[r2SCAN] Mg2ZnO3 [#71]: calculated smallest direct gap = 4.38 eV
[HSE06] Ba2InPaS6 [#14]: calculated smallest direct gap = 2.69 eV
[HSE06] Cu4Al4Si7P12Se4 [#81]: calculated smallest direct gap = 1.79 eV, calculated band gap including spin-orbit coupling = 1.76 eV, D_calc = 3.44 g cm⁻³, formation energy with respect to competing phases = 17 meV/atom
[HSE06] Tl2PdAs4Se8 [#2]: calculated smallest direct gap = 1.51 eV, calculated band gap including spin-orbit coupling = 1.32 eV
[HSE06+D3] Ag2CdGeO4 [Pmn21]: calculated smallest direct gap = 1.47 eV, D_calc = 6.59 g cm⁻³
[HSE06] calcium silicon nitride (CaSiN2) [#19]: calculated smallest direct gap = 5.50 eV; vs experiment: CaSiN2 (Pbca): optical gap 4.5 eV (at an unstated temperature, by diffuse reflectance)
[HSE06] ordered Ga0.25Al0.75N [#115]: calculated smallest direct gap = 4.56 eV, calculated band gap including spin-orbit coupling = 4.44 eV, D_calc = 4.03 g cm⁻³, formation energy with respect to competing phases = 24 meV/atom; vs experiment: Ga0.25Al0.75N (alloy, P63mc): band gap 5.2 eV (film, doped, 295 K, photoluminescence)
[HSE06] Tl2Pb2ZrTe5 [#76]: calculated smallest direct gap = 1.31 eV, calculated band gap including spin-orbit coupling = 0.75 eV